zinc-blende InP (F-43m), +1.5% uniaxial strain along [110] by DFT-r2SCAN → cell volume per atom 25.9 A^3/atom; vs observed: unstrained InP (F-43m): volume 25.03 Å³/atom (diffraction)
α-cesium chloride, under biaxial strain of +1% in the (001) plane by DFT (LDA) → static εr 7.5; vs observed: unstrained CsCl (Pm-3m): static permittivity 7.2 (table mostly at 300 K)
cubic CsO4Cl, under biaxial strain of +2.4% in the (001) plane by PBE0@PBE → computed energy gap 7.87 eV
MoVS2Se2 (P3m1), +3% biaxial strain in the (0001) plane, other dimensions held by PBE+D3(BJ) → magnetic moment per atom 0.13 Bohr magnetons per atom
ordered In0.25Ga0.5Al0.25P (No. 38), under biaxial strain of -1% in the (100) plane by DFT (LDA) → computed Eg (direct) 1.266 eV
Ta2TiVC4 (No. 12), uniaxial [010] strain of +1.2% by optB86b-vdW → density of states within about 0.2 eV of the Fermi energy 0.422 states/eV per atom
δ3-molybdenum mononitride, under biaxial strain of -1% in the (0001) plane by DFT-PBE → cell parameter a 5.688 Å, lattice constant c 5.706 Å, density ρ 9.138 g/cm3, average nearest-neighbor distance 2.146 Å, shortest Mo–X distance (X in the first shell) 2.130 Å, first-shell Mo bond distance (max.) 2.221 Å; vs observed: unstrained MoN (hexagonal, P63mc): a = 5.725, c = 5.608 Å (superstructure cell with doubled axes); unstrained MoN (phase not stated): density 9180 kg/m³
CsRbHfI6 (No. 216) by DFT-PBE → formation energy per atom -1.39 eV atom⁻¹
ZrSn2S6 (C2/m) by r²SCAN+D3(BJ) → cell volume per atom 23.0 A^3/atom
Li2Ba2Mg2O5 (No. 164) by rigid-ion Morse (force field) → cell volume per atom 12.6 A^3/atom
silicon carbide (No. 194) by MS2 (remark: doubtful: it includes the strain energy of another functional's geometry) → energy relative to the P3m1 phase 632.6 meV/atom
10H-zinc sulfide, under biaxial strain of +0.5% in the (0001) plane by DFT-PBEsol → hole eff. mass (directional harmonic avg.) 0.388 m_e; vs observed: unstrained ZnS (wurtzite, P63mc): hole mass 0.6 m_e